DFT results

AM05 gives face-centered cubic ruthenium metal a DOS near EF (about ±0.4 eV) of 1.111 states/eV per atom.
rev-vdW-DF2 gives Nb3MoS8 (Pmm2) (remark: doubtful) a DOS near EF (about ±0.4 eV) of 0.576 states/eV per atom.
PBE gives AuNi2 (I4/mmm) (opposite spins on successive (100) layers) (remark: doubtful) a DOS near EF (about ±0.4 eV) of 1.457 states/eV per atom.
PBEsol gives ReSnS2Te2 (Imm2) (-0.5% biaxial strain in the (100) plane) a DOS near EF (about ±0.4 eV) of 0.408 states/eV per atom, a ΔE vs. the undeformed cell of 0.225 meV atom⁻¹ and an average in-plane stress (tensile positive) of -0.264 GPa.
PBEsol predicts that Li4Fe4As3Bi (P4mm) (spin-restricted) has a DOS near EF (about ±0.4 eV) of 0.679 states/eV per atom and an energy difference E − E(FM start) of 5.44 meV per Fe atom.
r2SCAN gives Cu6Sn5 (C2/c) ((001)-plane biaxial strain: +3%) a DOS near EF (about ±0.4 eV) of 0.331 states/eV per atom, a ΔE vs. the undeformed cell of 15.80 meV atom⁻¹ and an average in-plane stress (tensile positive) of 4.437 GPa.
PBEsol predicts that NbW2C3 (P3m1) (17% unlike-species pairs, P3m1 ordering) has a DOS near EF (about ±0.4 eV) of 0.495 states/eV per atom.
PBEsol gives ordered Al1.5Ga1.5N2As (P3m1) a DOS near EF (about ±0.4 eV) of 0.146 states/eV per atom.
LDA gives Ga2PBr (P3m1) (in the Ga2PCl lattice) a DOS near EF (about ±0.4 eV) of 0.174 states/eV per atom.
As measured, MgNd (Pm-3m) has an ordered moment of 2.56 μB (for Nd, give or take 0.1, at 1.6 K, by neutron diffraction, on a powder). PBEsol predicts that MgNd (P4/mmm) ((001)-plane biaxial strain: -1%) has a DOS near EF (about ±0.4 eV) of 3.899 states/eV per atom and a maximum local spin moment of 3.284 Bohr magnetons.
PBEsol predicts that MoGeSi (Pmc2_1) has a DOS near EF (about ±0.4 eV) of 0.125 states/eV per atom.
optB88-vdW gives ZrMo3Se3Te5 (Pm) a DOS near EF (about ±0.4 eV) of 0.467 states/eV per atom.
r2SCAN predicts that SnPbSi2P2As2 (Cm) (on the lattice of SnPbGe2P2As2) has a DOS near EF (about ±0.4 eV) of 0.262 states/eV per atom.
LDA gives TaTiN2 (P-6) a DOS near EF (about ±0.4 eV) of 0.357 states/eV per atom.
PBEsol predicts that NbTiN2 (C2) (in the HfTiN2 lattice) has a DOS near EF (about ±0.4 eV) of 0.463 states/eV per atom.
PBE+rVV10L gives NbWHf2Ge8 (Pmmm) a DOS near EF (about ±0.4 eV) of 0.427 states/eV per atom.
PBEsol gives WMo2N3 (Cmc21) (at 5 GPa) a DOS near EF (about ±0.4 eV) of 0.445 states/eV per atom.
LDA predicts that Ta5MoC6 (C2/m) (under 10 GPa) has a DOS near EF (about ±0.4 eV) of 0.328 states/eV per atom.
PBEsol predicts that Fe9MnPtPd (Pm) has a DOS near EF (about ±0.4 eV) of 1.095 states/eV per atom, a spin polarization near EF of -7.91 % and a maximum local spin moment of 2.695 Bohr magnetons.
r2SCAN+rVV10 gives ordered SnS0.75Se1.25 (P3m1) (in the Mo4S3Se5 lattice) (remark: doubtful) a DOS near EF (about ±0.4 eV) of 0.512 states/eV per atom.
LDA gives Ta4MoS8 (P-3m1) a DOS near EF (about ±0.4 eV) of 0.492 states/eV per atom.
LDA predicts that W3MoGeSi7 (I4mm) has a DOS near EF (about ±0.4 eV) of 0.160 states/eV per atom.
PBE predicts that Pu2C3-type lanthanum sesquicarbide has a DOS near EF (about ±0.4 eV) of 0.642 states/eV per atom.
PBE gives TaVN2 (P-6) (+0.75% axial strain in the [0001] direction) (remark: doubtful) a DOS near EF (about ±0.4 eV) of 0.259 states/eV per atom.
PBEsol gives Hf5ZrN6 (C2/m) ((001)-plane biaxial strain: -1%) a DOS near EF (about ±0.4 eV) of 0.293 states/eV per atom, a ΔE vs. the undeformed cell of 3.718 meV atom⁻¹ and an average in-plane stress (tensile positive) of -5.131 GPa.
PBE gives TaNbCN (P-6) (+2% axial strain in the [0001] direction) a DOS near EF (about ±0.4 eV) of 0.350 states/eV per atom, a ΔE vs. the undeformed cell of 7.558 meV atom⁻¹ and a stress along the uniaxial loading direction (positive for tension) of 10.35 GPa.
PBEsol predicts that VTa2NbO8 (Cmm2) ((001)-plane biaxial strain: -1%) has a DOS near EF (about ±0.4 eV) of 0.419 states/eV per atom, a spin polarization near EF of 29.44 %, a maximum local spin moment of 1.992 Bohr magnetons, a ΔE vs. the undeformed cell of 2.593 meV atom⁻¹ and an average in-plane stress (tensile positive) of -3.519 GPa.
r2SCAN predicts that TiTaO4 (Cmc2_1) has a DOS near EF (about ±0.4 eV) of 0.206 states/eV per atom, a spin polarization near EF of 93.98 % and a maximum local spin moment of 0.883 Bohr magnetons.
PBE predicts that RhPt3O8 (P2/m) (remark: doubtful) has a DOS near EF (about ±0.4 eV) of 0.341 states/eV per atom and a spin polarization near EF of -18.93 %.
r2SCAN gives CoNi4Si10 (R-3m) a DOS near EF (about ±0.4 eV) of 0.213 states/eV per atom.
r2SCAN gives HfNb3O8 (Pmmm) a DOS near EF (about ±0.4 eV) of 0.410 states/eV per atom.
TPSS predicts that Ta2Nb2MoRuN6 (P-6) has a DOS near EF (about ±0.4 eV) of 0.592 states/eV per atom.